DFT results

As measured, LiInS2 (Pna21) has a volume of 22.43 Å³/atom (diffraction). At the HSE06+D3 level, LiInS2 (space group Pna21) shows a volume per atom of 21.6 A^3/atom. Measurements on TeO2 (P41212) find a volume of 14.66 Å³/atom (diffraction). At the GGA-PBEsol level, TeO2 (space group P-421m) shows a volume per atom of 17.0 A^3/atom. According to r2SCAN+rVV10, TiW2NiB3 (space group Cmc21) has a volume per atom of 10.2 A^3/atom. At the HSE level, Li2CuGaSb2 (space group P-4m2) shows a volume per atom of 19.9 A^3/atom. According to r²SCAN, Lu5Y2Pd4Ag2 (space group I4/mmm, no. 139) has a volume per atom of 21.9 A^3/atom. At the r²SCAN level, Th2O2Te (space group I4/mmm, no. 139) shows a volume per atom of 20.8 A^3/atom. According to r²SCAN, LiSi6As3 (space group Cc, no. 9) has a volume per atom of 20.8 A^3/atom. When InI (Cmcm) is measured, the volume is 37.35 Å³/atom (diffraction). According to HSE06+D3, indium(I) iodide (space group P6_3/mmc, no. 194) has a volume per atom of 39.2 A^3/atom. In the lab, CsSnCl3 (Pm-3m) shows a volume of 33.35 Å³/atom (diffraction). At the r²SCAN level, cubic cesium tin chloride shows a volume per atom of 34.5 A^3/atom. According to r²SCAN, rubidium perrhenate (space group I4_1/a, no. 88) has a volume per atom of 18.8 A^3/atom. According to r2SCAN+rVV10, Sc2Mo3Si3 (space group I4/m, no. 87) has a volume per atom of 15.6 A^3/atom. According to r2SCAN+rVV10, RbSbBr6 (space group C2/c, no. 15) has a volume per atom of 32.2 A^3/atom. When Ti(SeO3)2 (P21/c) is measured, the volume is 13.75 Å³/atom (diffraction). At the HSE level, Ti(SeO3)2 (space group Pa-3, no. 205) shows a volume per atom of 15.1 A^3/atom. According to r²SCAN, iron(III) selenide (space group Cc, no. 9) has a volume per atom of 24.4 A^3/atom. According to r²SCAN, SrC5 (space group Cmmm, no. 65) has a volume per atom of 11.4 A^3/atom. At the r2SCAN+rVV10 level, BaPb2Sb (space group P4/mmm) shows a volume per atom of 32.0 A^3/atom. According to r²SCAN, TaH3As2O9 (space group Cc, no. 9) has a volume per atom of 11.4 A^3/atom. At the r²SCAN level, LuCu4Ag (space group F-43m) shows a volume per atom of 14.4 A^3/atom. According to r2SCAN+rVV10, Tl4ZnCl6 (space group R-3c, no. 167) has a volume per atom of 28.1 A^3/atom. At the r²SCAN level, L21 Cu2ZnAl (space group Fm-3m) shows a volume per atom of 12.6 A^3/atom. At the r²SCAN level, Mg2Hg2Al (space group P3, no. 143) shows a volume per atom of 19.8 A^3/atom. At the r2SCAN+rVV10 level, Ba2SeCl2 (space group P-4m2, no. 115) shows a volume per atom of 33.4 A^3/atom. According to r2SCAN+rVV10, K2TeSe2 (space group Cmc2_1, no. 36) has a volume per atom of 31.3 A^3/atom. According to rev-vdW-DF2, tetradymite-type Bi2Te2Se (space group R-3m, no. 166) has a volume per atom of 33.2 A^3/atom. At the GGA-PBE level, TiNb2B2 (space group P4/mbm, no. 127) shows a volume per atom of 12.3 A^3/atom. According to r²SCAN, Cs3H(SH)2 (space group C2/m, no. 12) has a volume per atom of 27.6 A^3/atom. According to r²SCAN, RbTaMoO6 (space group C2, no. 5) has a volume per atom of 15.6 A^3/atom. According to r2SCAN+rVV10, Ca7Zn4Ga4 (space group P-43m, no. 215) has a volume per atom of 24.4 A^3/atom. According to r2SCAN+rVV10, Li4CaSn4Te7 (space group P-3m1, no. 164) has a volume per atom of 28.7 A^3/atom. At the r2SCAN+U level, Li2FeTeO6 (space group P-1, no. 2) shows a volume per atom of 9.8 A^3/atom. According to rev-vdW-DF2, SnGeOF2 (space group C2/m) has a volume per atom of 17.9 A^3/atom. At the vdW-DF3-opt2 level, Pb2TeI2 (space group P-3m1, no. 164) shows a volume per atom of 39.1 A^3/atom.